Calculated properties

- Mo3Cu in Immm: r²SCAN+SOC density of states within about 0.2 eV of the Fermi energy 0.742 states/eV per atom, mean Fermi velocity ⟨vF⟩ 4.166 10⁵ m/s
- Hf2N2Te in P63/mmc: DFT-LDA density of states within about 0.2 eV of the Fermi energy 0.104 states/eV per atom
- Sn5Ge4Si in Imm2, external pressure of 2 GPa: r2SCAN meta-GGA density of states within about 0.2 eV of the Fermi energy 0.042 states/eV per atom
- Fe3Pb in P63/mmc: r2SCAN meta-GGA density of states within about 0.2 eV of the Fermi energy 0.565 states/eV per atom, spin polarization near EF -41.69 %, largest local spin magnetic moment μ_spin 2.876 Bohr magnetons
- BaSc2O2 in I4/mmm: r2SCAN meta-GGA density of states within about 0.2 eV of the Fermi energy 0.369 states/eV per atom, ħω_p (directional average) 1.863 eV, bare in-plane plasma frequency ωp,ab 1.927 eV, c-axis unscreened plasma energy 1.725 eV, ρ × λ (directional average) 46.51 10⁻¹⁶ Ω m², (ρλ)_ab 42.35 10⁻¹⁶ Ω m²
- CaRhSn5 in P4/mmm: HSE06 hybrid DFT density of states within about 0.2 eV of the Fermi energy 0.324 states/eV per atom, G_Hill 29.42 GPa, Young's modulus (Voigt–Reuss–Hill average) 76.96 GPa, elastic stiffness constant C11 103.5 GPa, elastic stiffness constant C12 56.16 GPa, elastic stiffness constant C13 45.63 GPa
- Co3AlNi2 in P3m1: r2SCAN meta-GGA density of states within about 0.2 eV of the Fermi energy 0.789 states/eV per atom, spin polarization near EF -58.64 %, largest local spin magnetic moment μ_spin 1.963 Bohr magnetons
- Li5Cd4 in P-3m1, cell parameters taken from Li5In4: AM05 density of states within about 0.2 eV of the Fermi energy 0.381 states/eV per atom
- BaSrPt2Ge6 in Amm2, [001] axis strained uniaxially by -1%: rev-vdW-DF2 density of states within about 0.2 eV of the Fermi energy 0.328 states/eV per atom, total energy per atom referenced to zero strain 0.579 meV/atom, uniaxial stress (tension positive) -0.906 GPa
- Hf3ZrN4 in Cmmm: DFT-LDA density of states within about 0.2 eV of the Fermi energy 0.305 states/eV per atom
- Mn2InGa in P4/mmm: HISS density of states within about 0.2 eV of the Fermi energy 0.293 states/eV per atom, spin polarization near EF -8.60 %, largest local spin magnetic moment μ_spin 4.516 Bohr magnetons
- full-Heusler Co2FeAl, -2% (001) biaxial strain: PBEsol+SOC density of states within about 0.2 eV of the Fermi energy 0.338 states/eV per atom, largest local spin magnetic moment μ_spin 2.680 Bohr magnetons, maximum absolute local orbital moment 0.051 Bohr magnetons; vs measured: CoFe0.5Al0.5 (Pm-3m): ordered moment 2.68 μB (film, 10 nm, for Fe, 300 K, XMCD sum rules)
- AuPdCuSn in I-4m2: r²SCAN+SOC density of states within about 0.2 eV of the Fermi energy 0.353 states/eV per atom, mean Fermi velocity ⟨vF⟩ 9.795 10⁵ m/s
- Zr4PdAu in P4/mmm: SOGGA density of states within about 0.2 eV of the Fermi energy 0.531 states/eV per atom
- Ta2Mo in Fmmm: DFT (PBEsol) density of states within about 0.2 eV of the Fermi energy 0.888 states/eV per atom, mean Fermi velocity ⟨vF⟩ 5.928 10⁵ m/s, G_Hill 73.32 GPa, Young's modulus (Voigt–Reuss–Hill average) 198.6 GPa, ħω_p (directional average) 7.918 eV, ρ × λ (directional average) 5.650 10⁻¹⁶ Ω m²
- BaNiSn3 in I4mm, -1% (001) biaxial strain: r2SCAN meta-GGA density of states within about 0.2 eV of the Fermi energy 0.342 states/eV per atom, total energy per atom referenced to zero strain 1.967 meV/atom, average in-plane normal stress (+ tensile, − compressive) -1.287 GPa
- LuTi2Ga4 in I4/mmm, +1.2% uniaxial strain along [001]: HSE12+SOC density of states within about 0.2 eV of the Fermi energy 0.420 states/eV per atom, total energy per atom referenced to zero strain 1.402 meV/atom, uniaxial stress (tension positive) 1.555 GPa
- AgCuZnAl in F-43m: HSE06 hybrid DFT density of states within about 0.2 eV of the Fermi energy 0.153 states/eV per atom, mean Fermi velocity ⟨vF⟩ 17.14 10⁵ m/s, G_Hill 34.59 GPa, Young's modulus (Voigt–Reuss–Hill average) 93.64 GPa, elastic stiffness constant C11 119.1 GPa, elastic stiffness constant C12 100.1 GPa
- B2 ruthenium monoaluminide in Pm-3m, (110) plane strained biaxially by +1%, remaining dimensions unchanged: r²SCAN-L density of states within about 0.2 eV of the Fermi energy 0.836 states/eV per atom, mean Fermi velocity ⟨vF⟩ 5.305 10⁵ m/s, total energy per atom referenced to zero strain 3.792 meV/atom, average in-plane normal stress (+ tensile, − compressive) 4.727 GPa
- famatinite (Cu3SbS4): optB88-vdW density of states within about 0.2 eV of the Fermi energy 0.358 states/eV per atom
- Nb3Ru4Mo in P4/mmm: WC density of states within about 0.2 eV of the Fermi energy 1.335 states/eV per atom
- Mg2Y2LuIn in P-3m1, (0001) plane strained biaxially by +1.5%, remaining dimensions unchanged: OFR2 density of states within about 0.2 eV of the Fermi energy 0.790 states/eV per atom, total energy per atom referenced to zero strain 4.805 meV/atom, average in-plane normal stress (+ tensile, − compressive) 2.101 GPa
- Ba2Cu2CoO2S2 in I4/mmm: EV93 density of states within about 0.2 eV of the Fermi energy 0.328 states/eV per atom, spin polarization near EF -58.70 %, largest local spin magnetic moment μ_spin 1.936 Bohr magnetons; vs measured: ordered moment 4.45 μB (for Co, powder neutron diffraction)
- cubic titanium trialuminide, +0.5% (001) biaxial strain: DFT (PBEsol) density of states within about 0.2 eV of the Fermi energy 0.596 states/eV per atom, mean Fermi velocity ⟨vF⟩ 5.170 10⁵ m/s, total energy per atom referenced to zero strain 0.546 meV/atom, average in-plane normal stress (+ tensile, − compressive) 1.101 GPa